First-principles data

Task: estimate the r2SCAN result for a (001)-oriented surface of MnNi₃Ga in C2/c.
Answer: work function 4.8 eV

Task: estimate the r2SCAN+rVV10 result for Ag₂HgSiTeS₃ in Cm.
Answer: volume 24 Å³/atom

Q: What does r2SCAN give for InSn4Te5 in R-3m?
A: The formation energy is -0.3 eV/atom.

Task: estimate the r2SCAN result for Na₄VO₄ in P1̄.
Answer: shear modulus 29 GPa and Young's modulus 75 GPa

Task: estimate the PBEsol+DMFT at 600 K with J = 1 eV and a fixed double counting, paramagnetic result for NbFeB in P6̄2m (j: 1.0, double counting: fixed, bands: pbesol, kelvin: 600).
Answer: paramagnet's gap by DMFT 0.0 eV, mass enhancement by DMFT 1.93, electronic heat capacity coefficient γ by DMFT, per formula unit 8.3 mJ/(mol K²), paramagnet's largest lasting local moment along one axis by DMFT 0.72 μB and largest instantaneous local moment along one axis by DMFT 1.925 μB

Task: estimate the PBEsol+DMFT at 600 K with a fixed double counting, paramagnetic result for Dy₄NiHg in F4̄3m (remark: 4f levels left out; 4f moments left out).
Answer: paramagnet's gap by DMFT 0.0 eV, largest instantaneous local moment along one axis by DMFT 1.02 μB and paramagnet's largest lasting local moment along one axis by DMFT 0.02 μB

Q: What does derived from r2SCAN and from the RPA on formation and cohesion (on r2SCAN's orbitals) give for AlB₂ in P6/mmm?
A: The disagreement between the RPA's formation energy and the functional's is 0.01 eV per atom.

Q: What does r2SCAN give for antiperovskite Ti₃InC?
A: The formation energy is -0.6 eV/atom.

Task: estimate the the RPA on formation and cohesion (on r2SCAN's orbitals) result for CaNi₄In₆ in I4̄2m.
Answer: cohesive energy by the RPA 3.31 eV per atom

Task: estimate the r2SCAN+DMFT at 600 K with a fixed double counting result for D03 Fe₃Ga in Fm3̄m (double counting: fixed, bands: r2scan, kelvin: 600).
Answer: magnetic ions' share of the states at the poorer edge of the gap by DMFT, taken as 0 if there is no gap or a wide band sets it 0.00 % and mean lasting moment of the Fe atoms by DMFT 1.39 μB

Q: What does PBEsol+DMFT at 600 K, paramagnetic give for orthorhombic GdVO₃?
A: The largest instantaneous local moment along one axis by DMFT is 2.14 μB, the paramagnet's largest lasting local moment along one axis by DMFT is 1.92 μB and the gap of the paramagnet by DMFT is 0.97 eV.

Q: What does r2SCAN give for the (110) surface of Sc2Ni2Sn in Cmmm (no spin)?
A: The work function is 3.4 eV.

Q: What does r2SCAN give for Sc₄Cu₂O in I4/mmm?
A: The density is 4.45 g/cm³, the energy above competing phases is 140 meV/atom, the cohesive energy is 4.81 eV/atom and the states at Fermi level is 1.00 per eV per atom.

Q: What does r2SCAN+U give for CuZnP4O12 in C2/c?
A: The magnetic moment is 0.0 μB/atom.

Experiment gives Cs2HgSe2 (Pbam) an optical gap of 2.9 eV (powder, diffuse reflectance onset).
Task: estimate the HSE06 result for Cs₂HgSe₂ in Pbam.
Answer: theoretical least direct gap 2.88 eV

Q: What does PBEsol+DMFT at 600 K with a fixed double counting and no 4f levels on trivalent Ce, paramagnetic give for BaCeAu₄Ge₄ in P4mm?
A: The paramagnet's gap by DMFT is 0.0 eV, the instantaneous local moment by DMFT is 0.589 μB, the mass enhancement by DMFT is 1.00, the lasting local moment by DMFT is 0.01 μB and the electronic heat capacity coefficient γ by DMFT, per formula unit is 8.5 mJ/(mol K²).